Calculated properties

* orthorhombic Bi1 Hf2 Na1 O6 (space group Imm2): sX-LDA computed bandgap 4.0 eV
* C15 ZrCo2 (space group Fd-3m): PBEsol+DMFT computed bandgap 0.0 eV
* monoclinic Bi1 In1 Li2 Te4 (space group P2/m): HSE06 computed bandgap 0.2 eV
* tetragonal Cu6 Mo1 Nb1 (space group P4/mmm), with the lattice vectors of NbMoAl$_6$: LDA computed bandgap 0.0 eV
* InGaZnO4 (space group R3m), +0.75% uniaxial strain along [1-100]: TASK computed bandgap 2.7 eV; vs lab value: unstrained InGaZnO4 (R-3m): band gap 3.5 eV (single crystal)
* orthorhombic Cu1 Hf1 Ir1 (space group Cmcm), (010) biaxial strain, ε = +0.8%: vdW-DF3-opt1 computed bandgap 0.0 eV
* orthorhombic Bi3 Sr2 (space group Immm), with the lattice vectors of Ba$_2$Bi$_3$: PBEsol computed bandgap 0.0 eV
* tetragonal Al2 Ge1 O1 (space group I$\bar{4}$2d): HSE06 computed bandgap 0.0 eV
* Na3TeF (space group Pm-3m): HSE06 computed bandgap 3.2 eV
* tetragonal Ag1 Cd1 Na1 Si1 Te4 (space group I$\bar{4}$): HISS computed bandgap 2.4 eV
* tetragonal SrHfO3 (space group I4/mcm): HSE06 computed bandgap 5.7 eV; vs lab value: SrHfO3 (cubic perovskite, Pm-3m): band gap 6.1 eV
* trigonal Ge1 Si2 (space group P3m1), +1.2% strain applied along the [0001] axis: HSEsol computed bandgap 1.0 eV
* MgHgTe2 (space group I-42d): r2SCAN computed bandgap 1.2 eV
* BeZnGe2As4 (space group I-4), +1% uniaxial strain along [110], other dimensions held: MN12-SX computed bandgap 0.9 eV
* orthorhombic As1 H1 (space group Ama2): HSE06+D3(BJ) computed bandgap 0.8 eV
* AlBN2 (space group R3m), +2.25% shear strain between [1-100] and [0001]: HSE06 computed bandgap 4.1 eV
* orthorhombic Ba3 O1 Si1 (space group Imma): r2SCANh computed bandgap 0.5 eV; vs lab value: Ba3 O1 Si1 (orthorhombic inverse perovskite, Pnma): band gap 0.62 eV (ceramic, 300 K, diffuse reflectance)
* trigonal Al1 As2 In3 P2 (space group P3m1): TPSS computed bandgap 0.7 eV
* orthorhombic In1 N2 Sc1 (space group Pmmn), at 6 GPa: PBEsol computed bandgap 1.7 eV
* orthorhombic Ir1 Si1 Y2 (space group Amm2), +2% [001] uniaxial strain, lateral dimensions fixed: HSE06 computed bandgap 0.0 eV
* orthorhombic Bi2 O7 Sr2 (space group Imma), -1.6% strain applied along the [001] axis: HSE06 computed bandgap 1.8 eV
* CIN (space group R3m), at 4 GPa: TASK computed bandgap 5.0 eV
* trigonal Hf1 S3 Se3 Zr2 (space group P3m1): RS-DDH computed bandgap 1.2 eV
* rhombohedral Au1 S2 Y1 (space group R$\bar{3}$m): SCAN+rVV10 computed bandgap 2.0 eV